First-principles data

Calculations on LaNi$_{2}$Si (space group R-3m) with RPBE yield a cell parameter a of 4.0572 Å and a length of lattice vector c of 15.2432 Å. In experiments on it, a = 4.026, c = 15.066 Å (SrCu2Ga type, rhombohedral, single crystal, 300 K, hexagonal setting, single-crystal XRD). Calculations on an Al–N defect pair (Al$_{\mathrm{Zn}}$–N$_{\mathrm{O}}$) in IGZO (InGaZnO$_{4}$) (space group P2/m) (Ga/Zn row ordering, q = 0, O site with 2 Ga neighbors at 1.89–1.90 Å and 2 Zn neighbors at 1.99–2.34 Å) with r2SCAN (remark: such values missed their lab check, which had only other elements) yield an initial-state Ga 2p core-level shift (CLS) in binding energy vs. pristine bulk, mean over 2 atoms 2.4 Å from the defect centre of -0.16 eV, a defect-induced change in the 2p binding energy of one zinc atom 2.4 Å from the center of the defect (initial-state model, relative to the perfect crystal) of -0.04 eV and a defect-induced change in the 2p binding energy of one zinc atom 4.1 Å from the center of the defect (initial-state model, relative to the perfect crystal) of 0.13 eV.